Simulation summary

Calculations on the (110) surface plane of cubic Mg3TaIr4 intermetallic (#229) with DFT-r2SCAN yield a surface energy γ of 2.21 J m-2.
Calculations on the (110) surface plane of tetragonal InAlBi2 intermetallic (#122) with DFT-r2SCAN yield a surface energy γ of 0.39 J m-2.
Calculations on orthorhombic thulium iron oxide TmFeO3 (#62) with DFT-r2SCAN yield a K0 of 199 GPa.
With DFT-r2SCAN, we obtain for tetragonal yttrium nickel silicide YNiSi (#129) a K0 of 100 GPa.
Calculations on the (110) surface of HoRu2B2 (Fddd) with DFT-r2SCAN yield a work function of 4.71 eV.
With DFT-r2SCAN, we obtain for the (211) surface plane of chalcopyrite ZnGeAs2 (#122) a surface energy γ of 0.77 J m-2.
Experimentally, DyVO4 (I41/amd) has a band gap of 3.65 eV (powder, diffuse reflectance). Calculations on zircon-type DyVO4 with DFT-HSE06 (remark: 4f levels left out) yield a calculated band gap Eg of 4.49 eV.
In experiments on Ag2ZnSnS4 (I-4), the density is 4.822 g/cm³ (pirquitasite, calculated from X-ray cell, X-ray diffraction). With DFT-HSE06, we obtain for kesterite Ag2ZnSnS4 a calculated minimum direct band gap of 1.69 eV, a mass density of 4.71 g/cm^3 and an energy above the convex hull of competing phases of -18 meV per atom.
With DFT-r2SCAN, we obtain for La2SnO (Cmcm) an E_form of -2.07 eV per atom.
With DFT-r2SCAN, we obtain for ThCu3 (P63/mmc) a ratio of the two largest principal plasma energies (smaller/larger) of 0.90, a solar absorptivity of a planar surface of 34 %, a T_vis (daylight, 10 nm thick film) of 29 %, a localised surface plasmon Q factor (−ε1/ε2) for 633 nm light of 0.54, a reflectance at 633 nm of 63 % and a difference in reflectivity between polarization directions at a wavelength of 633 nm of 4 points.
Calculations on tetragonal CuAlGeS4 (#82) with r2SCAN+D4 yield an E_form of -0.73 eV per atom.
With DFT-HSE06, we obtain for rhombohedral calcium manganese oxide Ca3MnO4 (#166) a calculated band gap Eg of 4.27 eV.
Calculations on monoclinic Cu2CdSnSe3S (#8) with r2SCAN+rVV10 (remark: without scattering by electrons) yield a κ_lat along the a axis at 300 K from the phonon Boltzmann equation in r2SCAN of 5.16 W/m·K, a lattice thermal conductivity along the b axis at 300 K (BTE, r2SCAN) of 4.78 W/m·K, a c-axis lattice thermal conductivity at 300 K from the Boltzmann transport equation with r2SCAN of 4.62 W/m·K, an isotropic average of the lattice thermal conductivity tensor at 300 K without isotopic disorder (phonon Boltzmann equation, r2SCAN meta-GGA) of 4.77 W/m·K and a max. principal κL (300 K, BTE, r2SCAN) of 5.16 W/m·K.
Calculations on orthorhombic SrPd intermetallic (#63) with DFT-r2SCAN yield a K0 of 43 GPa.
With DFT-r2SCAN, we obtain for CaZrTi2O7 (P-1) a cell volume per atom of 11.5 A^3/atom.
Calculations on triclinic calcium niobium vanadium oxide CaNb4VO12 (#1) (temperature: 300, mass of: Ca, mass: 24.3) with Boltzmann equation in r2SCAN+U, with Ca's mass set to 24.3 yield a mean relative phonon linewidth at 300 K (BTE, r2SCAN+U, one element's mass changed) of 2.87 %, a fraction of κL due to wave-like tunneling at 300 K from the r2SCAN+U Boltzmann transport equation with one element's atomic mass altered of 16.89 %, a proportion of heat-carrying phonon scattering caused by 4-phonon interactions at 300 K (Peierls-Boltzmann equation, r2SCAN with a Hubbard U correction, one element assigned a different mass) of 7.5 % and a phonon mean free path at 50% cumulative lattice thermal conductivity at 300 K (BTE, r2SCAN+U, one element's mass changed) of 27.8 nm.
Calculations on triclinic Na5Fe3As2O10 (#1) with r2SCAN+U yield a rigidity modulus of 55 GPa and a modulus of elasticity in tension of 137 GPa.
With a symmetry test for piezoelectricity, we obtain for orthorhombic CaFeOSe (#62) a maximum electromechanical coupling coefficient k_t² of 0.0 %, a d33,max of 0.0 pC/N, an abs(d33) of 0.0 pC/N, a highest longitudinal piezoelectric stress constant of 0.00 C m⁻², a max. clamped-film piezoelectric constant e31,f of 0.00 C m⁻² and a g33,max of 0.0 mV m/N.
Calculations on tetragonal iron aluminum silicide Fe5Al2Si (#139) with DFT-r2SCAN yield an E_form of -0.16 eV per atom.
With DFT-r2SCAN, we obtain for Sc2MgO (P63/mmc) a minimum over directions of the r2SCAN phonon-limited resistivity ρ at 300 K of 19.57 uOhm cm, a r2SCAN electrical resistivity anisotropy ratio (max/min) of 5.82, a r2SCAN electron-phonon resistivity at 77 K in the Ziman approximation of 2.61 uOhm cm, a temperature coefficient of the phonon-limited resistivity at 300 K in r2SCAN of 0.399 % per K, a Drude mean free time of electrons at 300 K from the r2SCAN functional of 14.3 fs and an intraband plasma energy at the r2SCAN level of 3.55 eV.
Calculations on the (20-21) surface plane of hexagonal titanium phosphide Ti2P (#189) with DFT-r2SCAN yield a surface energy γ of 2.04 J m-2.
With r2SCAN+U, from the elastic constants, we obtain for monoclinic manganese tungsten oxide MnWO4 (#13) a compressional wave speed in the polycrystal of 5.42 km/s, a polycrystalline shear wave velocity vs of 2.75 km/s and an elastic Debye temperature of 400 K.
Calculations on monoclinic platinum thallium antimonide Pt2TlSb3 (#6) with r2SCAN, from the optical spectrum yield a Drude plasma frequency of 4.29 eV.
Calculations on tetragonal V5Si3 with DFT-r2SCAN yield a total magnetic moment per atom of 0.00 Bohr magnetons per atom.
Calculations on Pu2C3-type Y2C3 with G0W0 from r2SCAN yield a G0W0 electron lifetime at 2 eV of 3.7 fs, an electron IMFP at 2 eV (G0W0) of 1.7 nm and an electron IMFP at 5 eV (G0W0) of 0.3 nm.
Calculations on monoclinic silver magnesium indium selenide AgMgInSe3 (#8) with DFT-HSE06 yield a calculated band gap Eg of 1.21 eV.
With DFT-r2SCAN, we obtain for orthorhombic La2InGa2 intermetallic (#65) an E_form of -0.73 eV per atom.
With DFT-HSE06, we obtain for triclinic CsAs2Te4 (#2) a calculated band gap Eg of 1.41 eV.
Calculations on ThTa2O7 (C2/m) (gap: G0W0, wavelength: 589, thickness: 500) with r2SCAN with independent particles and G0W0's gap, at 589 nm yield a n at 589 nm (for ħω < direct Eg) of 2.155 and a birefringence at 589 nm (if below the direct band gap) of 0.103.
Calculations on Ni12Pt3Al (P4/mmm) with DFT-r2SCAN yield a total magnetic moment per atom of 0.57 Bohr magnetons per atom.
Calculations on orthorhombic ZnSiN2 (Pna21) with DFT-r2SCAN yield a κ_lat along the a axis at 300 K from the phonon Boltzmann equation in r2SCAN of 50.67 W/m·K, a lattice thermal conductivity along the b axis at 300 K (BTE, r2SCAN) of 52.19 W/m·K, a c-axis lattice thermal conductivity at 300 K from the Boltzmann transport equation with r2SCAN of 60.26 W/m·K, a MFP below which phonons contribute 50% of κ_lat at 300 K (r²SCAN, BTE) of 700.3 nm, an isotropic average of the lattice thermal conductivity tensor at 300 K without isotopic disorder (phonon Boltzmann equation, r2SCAN meta-GGA) of 56.21 W/m·K and a proportion of heat-carrying phonon scattering due to four-phonon interactions in an r2SCAN BTE calculation at 300 K of 3.7 %.
Calculations on triclinic C3H8ON2F (#1) with HSE06+D3 yield a calculated band gap Eg of 6.80 eV.